Calculated properties

1. ZnAl5Y4 (Amm2), uniaxial strain ∥ [100]: +0.5%: DFT (r2SCAN) longest Al bond length in the first coordination shell 2.661 angstrom, ⟨ε⊥⟩ -0.161 %
2. PoCl2 (P4/mmm), initial space group P4/mmm: PET-MAD-S 1.6 (machine-learned potential) elastic stiffness coefficient c11 94.21 GPa, elastic stiffness coefficient c12 19.44 GPa, elastic stiffness coefficient c13 35.93 GPa, elastic stiffness coefficient c33 101.4 GPa, elastic stiffness coefficient c44 -8.86 GPa
3. PtCo2Fe4Mn (I4/mmm): DFT (r2SCAN) elastic stiffness coefficient c13 135.0 GPa, elastic stiffness coefficient c33 225.8 GPa, elastic stiffness coefficient c44 112.3 GPa, largest atomic spin magnetic moment 3.269 μ_B, orbital contribution to the magnetic moment of the most magnetic element 0.056 μ_B, Poisson's ratio (Voigt–Reuss–Hill average) 0.289
4. BiSnCsBr6 (P-31c): DFT (r2SCAN) theoretical electronic band gap 2.85 eV
5. Ba3ScSn2O9 (P-3m1): TM (remark: doubtful: it includes the strain energy of another functional's geometry) formation energy -2.63 eV atom⁻¹
6. UH2O4 (Cmce), +3% biaxial strain in the (100) plane, other dimensions held: DFT (r2SCAN) εs 9.4
7. WTi3HfC5 (R3m): OFR2 theoretical electronic band gap 0.00 eV
8. Ru6FeSb (P4/mmm): PET-OMat-S (machine-learned potential) Voigt–Reuss–Hill shear modulus 99.18 GPa, aggregate Young's modulus Y (VRH) 256.8 GPa, elastic stiffness coefficient c11 316.1 GPa, elastic stiffness coefficient c12 154.6 GPa, elastic stiffness coefficient c13 158.9 GPa, elastic stiffness coefficient c33 298.7 GPa
9. Ca2ZrO4 (I4/mmm): SevenNet-l3i5 (machine-learned potential) lowest q = 0 optical phonon frequency ν_opt (minus sign if imaginary) -139.4 cm^-1
10. Al2In3BSb6 (P3m1): MACE-MPA-0 (machine-learned potential) elastic stiffness coefficient c44 16.98 GPa, Poisson's ratio (Voigt–Reuss–Hill average) 0.321, estimated Vickers hardness (empirical correlation) 2.938 GPa, polycrystalline longitudinal sound velocity 3.813 km s⁻¹, transverse wave speed cT in a polycrystalline solid 1.957 km s⁻¹, Debye temperature (elastic) 207.6 K
11. AlRhRuTi (F-43m), (110)-plane biaxial strain: -1.2%: DFT (r2SCAN) atomic volume 13.6 A^3/atom
12. SnCdBr6 (R-3): vdW-DF-cx theoretical Eg^dir 0.873 eV
13. VPt3 (Pm-3m), +1% biaxial strain in the (001) plane: DFT (r2SCAN) electronic density of states near the Fermi level (within about 0.2 eV) 0.916 states/eV per atom, spin polarization around the Fermi energy 57.67 %, largest atomic spin magnetic moment 1.630 μ_B, ΔE vs. the undeformed cell 2.874 meV/atom, half-trace of the in-plane stress tensor (compression negative) 3.239 GPa [lab value: unstrained VPt3 (phase not stated): ordered moment 1 μB (for V, 1.7 K, atomically ordered)]
14. FeMgLiO3 (Imm2), uniaxial strain ∥ [001]: -0.75%: DFT (r2SCAN) atomic volume 8.9 A^3/atom
15. WZnO4 (C2): DFT-PBEsol relative energy vs. P2/c ordering 139.8 meV/atom
16. IrRbAsO6 (P312): DFT (r2SCAN) formation energy -1.20 eV atom⁻¹
17. CrVO4 (C2/m): SevenNet-l3i5 (machine-learned potential) atomic volume 12.1 A^3/atom [lab value: CrVO4 (Cmcm): volume 11.38 Å³/atom (diffraction)]
18. Sn6S2PoTe3 (C2/m), +2.25% uniaxial strain along [010]: SCAN (remark: doubtful) n at 589 nm 3.862
19. AlNiLa (C2/m): hybrid DFT (HSE06) electronic density of states near the Fermi level (within about 0.2 eV) 0.378 states/eV per atom, Voigt–Reuss–Hill shear modulus 37.10 GPa, aggregate Young's modulus Y (VRH) 94.16 GPa, Poisson's ratio (Voigt–Reuss–Hill average) 0.269, polycrystalline longitudinal sound velocity 4.439 km s⁻¹, transverse wave speed cT in a polycrystalline solid 2.496 km s⁻¹
20. Br3F (Cmc21): DFT (r2SCAN) (remark: doubtful) effective mass of electrons 0.98 mₑ
21. PbCs2ClI3 (Immm): optB88-vdW theoretical Eg^dir 2.046 eV
22. LiPO2 (P21/m): rev-vdW-DF2 theoretical Eg^dir 3.552 eV
23. Mn4WTi5 (P4/mmm): hybrid DFT (HSE06) lowest q = 0 optical phonon frequency ν_opt (minus sign if imaginary) -89.26 cm^-1
24. Cu3SnO4 (Fmm2): hybrid DFT (HSE06) largest atomic spin magnetic moment 0.576 μ_B
25. Cd2Si2PAs3 (C2), P1 order with 67% unlike pairs: GAM (remark: doubtful: it includes the strain energy of another functional's geometry) relative energy vs. C2 ordering -0.032 meV/atom
26. CuCa (Pm-3m), in the unit cell of CaZn: DFT (r2SCAN) electronic density of states near the Fermi level (within about 0.2 eV) 0.793 states/eV per atom, avg. Fermi velocity vF 5.982 10⁵ m/s, Voigt–Reuss–Hill shear modulus 15.71 GPa, aggregate Young's modulus Y (VRH) 39.55 GPa, elastic stiffness coefficient c11 50.03 GPa, elastic stiffness coefficient c12 15.91 GPa
27. monoclinic KO3Cl: DFT-PBEsol atomic volume 17.2 A^3/atom [lab value: volume 17.05 Å³/atom (diffraction)]
28. Ni3CoGeSi3 (R3): r2SCAN+rVV10 atomic volume 11.2 A^3/atom
29. Al2Ga3InN6 (C222), (001)-plane biaxial strain: -1%: evGW0@PBEsol theoretical electronic band gap 3.03 eV
30. MnMo2 (I4/mmm): OFR2 (remark: not the ground state) net magnetic moment μ 0.46 μB/atom
31. Sn3Mg4 (Immm), external pressure of 1.5 GPa: r2SCAN+SOC electronic density of states near the Fermi level (within about 0.2 eV) 0.362 states/eV per atom
32. PtPdTa2Ge2 (Pmc21): DFT (r2SCAN) (remark: doubtful: it includes the strain energy of another functional's geometry) formation energy -0.42 eV atom⁻¹